DFT results

## ZnHgMgTe3 in P3m1
GGA-PBE results
remark: without LO-TO splitting
highest optical phonon frequency at Γ: 253 cm⁻¹

## LuAP in P63/mmc
GGA-PBEsol results
remark: without LO-TO splitting
highest optical phonon frequency at Γ: 828 cm⁻¹

## Mg2CdZn5Se8 in R3m
PET-OMat-S (machine-learned potential) results
remark: without LO-TO splitting
highest optical phonon frequency at Γ: 312 cm⁻¹

## ordered Zr0.5Ti0.5S2 in P-3m1, +1% biaxial strain in the (0001) plane
PBE+D3(BJ) results
remark: without LO-TO splitting
highest optical phonon frequency at Γ: 360 cm⁻¹

## ordered In0.375Ga0.375Al0.25Sb in P3m1
PET-OMat-S (machine-learned potential) results
remark: without LO-TO splitting
highest optical phonon frequency at Γ: 301 cm⁻¹

## InCu2ScO4 in P-3m1, +1% biaxial strain in the (0001) plane
MACE-MPA-0 (machine-learned potential) results
remark: without LO-TO splitting
highest optical phonon frequency at Γ: 676 cm⁻¹

## nickel selenide in P42/mmc
PET-OMAD-S (machine-learned potential) results
remark: without LO-TO splitting
highest optical phonon frequency at Γ: 319 cm⁻¹

## MoVTaO8 in Cm
PET-OMat-S (machine-learned potential) results
remark: without LO-TO splitting
highest optical phonon frequency at Γ: 919 cm⁻¹

## ordered SnS0.5Se0.5 in R-3m
DFT-LDA results
remark: without LO-TO splitting
highest optical phonon frequency at Γ: 184 cm⁻¹

## tiemannite (mercury selenide), +1.2% biaxial strain in the (111) plane
GGA-PBEsol results
remark: without LO-TO splitting
highest optical phonon frequency at Γ: 125 cm⁻¹
experiment: unstrained HgSe (F-43m): highest zone-centre phonon 133 cm⁻¹ (90 K, Raman scattering)

## CoPtB2 in Pmn21
MACE-MPA-0 (machine-learned potential) results
remark: without LO-TO splitting
highest optical phonon frequency at Γ: 650 cm⁻¹

## Pd4LuP2 in P42/mnm
SevenNet-l3i5 (machine-learned potential) results
remark: without LO-TO splitting
highest optical phonon frequency at Γ: 335 cm⁻¹

## O3-NaTiO2 in R-3m
MACE-MPA-0 (machine-learned potential) results
remark: without LO-TO splitting
highest optical phonon frequency at Γ: 534 cm⁻¹

## W2CdBaO8 in I-4
PET-MAD-S 1.6 (machine-learned potential) results
remark: without LO-TO splitting
highest optical phonon frequency at Γ: 955 cm⁻¹

## Ta5ZrC6 in P2/m
PET-OMAD-S (machine-learned potential) results
remark: without LO-TO splitting
highest optical phonon frequency at Γ: 690 cm⁻¹

## hexagonal-diamond germanium, +0.75% biaxial strain in the (0001) plane
r²SCAN results
remark: without LO-TO splitting
highest optical phonon frequency at Γ: 297 cm⁻¹
experiment: unstrained Ge (4-layer polytype, P63/mmc): highest zone-centre phonon 299 cm⁻¹ (powder, Raman)

## CaH2O2, sheet, -1.5% biaxial strain in its plane
r²SCAN results
remark: without LO-TO splitting
highest optical phonon frequency at Γ: 3888 cm⁻¹

## rutile-type iridium oxide, -3% uniaxial strain along [110], other dimensions held
PET-OMat-S (machine-learned potential) results
remark: without LO-TO splitting
highest optical phonon frequency at Γ: 802 cm⁻¹
experiment: unstrained IrO2 (rutile, P42/mnm): highest zone-centre phonon 752 cm⁻¹ (A1g, highest of Raman-active modes only, Raman scattering)

## ReTiSi in P-62m, +3% uniaxial strain along [0001], other dimensions held
SevenNet-l3i5 (machine-learned potential) results
remark: without LO-TO splitting
highest optical phonon frequency at Γ: 341 cm⁻¹

## CoNiSi in F-43m, on the lattice of PtNiSi
GGA-PBE results
remark: without LO-TO splitting
highest optical phonon frequency at Γ: 241 cm⁻¹

## AlIn3NAs3 in P3m1
GGA-PBEsol results
remark: without LO-TO splitting
highest optical phonon frequency at Γ: 678 cm⁻¹

## SrBaRu2O6 in P4/mmm
MACE-MPA-0 (machine-learned potential) results
remark: without LO-TO splitting
highest optical phonon frequency at Γ: 594 cm⁻¹

## PbTiO3 in Amm2, +0.75% biaxial strain in the (001) plane
SevenNet-l3i5 (machine-learned potential) results
remark: without LO-TO splitting
highest optical phonon frequency at Γ: 580 cm⁻¹
experiment: unstrained PbTiO3 (tetragonal, P4mm): highest zone-centre phonon 794 cm⁻¹ (single crystal, A1(LO3) mode, Raman)

## Sn2AuCu2Ag3 in R3m
MACE-MPA-0 (machine-learned potential) results
remark: without LO-TO splitting
highest optical phonon frequency at Γ: 146 cm⁻¹

## MoSeTe, atomically thin sheet, +4.8% biaxial strain in its plane
GGA-PBE results
remark: without LO-TO splitting
highest optical phonon frequency at Γ: 300 cm⁻¹

## In6As5N in P31m
DFT-LDA results
remark: without LO-TO splitting
highest optical phonon frequency at Γ: 495 cm⁻¹

## SnGeO4 in Cmmm, +1.5% uniaxial strain along [100]
PET-MAD-S 1.6 (machine-learned potential) results
remark: without LO-TO splitting
highest optical phonon frequency at Γ: 792 cm⁻¹

## LiMgP in P-62m
GGA-PBE results
remark: without LO-TO splitting
highest optical phonon frequency at Γ: 456 cm⁻¹

## ZnMg2O3 in P-3m1, -3% uniaxial strain along [0001], other dimensions held
SevenNet-0 (machine-learned potential) results
remark: without LO-TO splitting
highest optical phonon frequency at Γ: 617 cm⁻¹

## Hf2PbBaO6 in P4/mmm, -4.5% biaxial strain in the (001) plane
MACE-MPA-0 (machine-learned potential) results
remark: without LO-TO splitting
highest optical phonon frequency at Γ: 685 cm⁻¹

## ordered AlP0.5As0.25Sb0.25 in Pmm2
SevenNet-l3i5 (machine-learned potential) results
remark: without LO-TO splitting
highest optical phonon frequency at Γ: 375 cm⁻¹

## alpha-tin in Fd-3m
GGA-PBEsol results
remark: without LO-TO splitting
highest optical phonon frequency at Γ: 185 cm⁻¹
experiment: Sn (alpha (diamond cubic), Fd-3m): highest zone-centre phonon 196.7 cm⁻¹ (film, 300 K, Raman mapping)